Calculated properties

tetragonal CsRb₂BN₂ in P4₂/mnm by HSE06 -> calculated smallest valence-to-conduction band separation at the same k-point 2.40 eV
monoclinic Na₃NO₄ in P2₁ by r2SCAN -> calculated smallest valence-to-conduction band separation at the same k-point 4.84 eV
rhombohedral LaAuO₂ (lanthanum gold oxide) in R3̄m by r2SCAN -> calculated smallest valence-to-conduction band separation at the same k-point 2.94 eV
alpha-PbO in P4/nmm by HSE06+D3 -> calculated smallest valence-to-conduction band separation at the same k-point 3.31 eV, crystallographic density Dx 9.69 g cm⁻³, energy relative to competing phases -173 meV per atom [expt.: smallest direct gap = 2.84 eV (300 K, optical absorption), density = 9.3 g/cm³ (litharge (tetragonal))]
Cs20K6Si6O25 in R3 by r2SCAN -> calculated smallest valence-to-conduction band separation at the same k-point 1.21 eV
hexagonal AlB₄O₆N in P6₃mc by HSE06 -> calculated smallest valence-to-conduction band separation at the same k-point 9.74 eV
orthorhombic TlBiO₂(NO₃)₂ in Pba2 by HSE06 -> calculated smallest valence-to-conduction band separation at the same k-point 2.45 eV
thenardite-type Ag₂SO₄ by HSE06 -> calculated smallest valence-to-conduction band separation at the same k-point 3.31 eV
CaHPO4 in Cc by r2SCAN -> calculated smallest valence-to-conduction band separation at the same k-point 6.33 eV
cubic CuI (copper iodide) in F4̄3m by r2SCAN -> calculated smallest valence-to-conduction band separation at the same k-point 1.86 eV [expt.: CuI (γ, F-43m): band gap = 3.1 eV (direct)]
double perovskite Nd₂ZnTiO₆ by HSE06 (remark: 4f levels left out) -> calculated smallest valence-to-conduction band separation at the same k-point 4.71 eV
RbBiF6 in R-3 by HSE06 -> calculated smallest valence-to-conduction band separation at the same k-point 5.41 eV
rhombohedral KNa₂Sc₂O₄F in R3̄m by BEEF-vdW -> calculated smallest valence-to-conduction band separation at the same k-point 4.50 eV
triclinic TaTe₂Cl₂ in P1̄ by r2SCAN+rVV10 -> calculated smallest valence-to-conduction band separation at the same k-point 0.47 eV
monoclinic TaNbO₅ (tantalum niobium oxide) in Cm by HSE06 -> calculated smallest valence-to-conduction band separation at the same k-point 4.48 eV
trigonal Tl₄V₂O₇ (thallium vanadium oxide) in P3̄m1 by HSE06 -> calculated smallest valence-to-conduction band separation at the same k-point 3.17 eV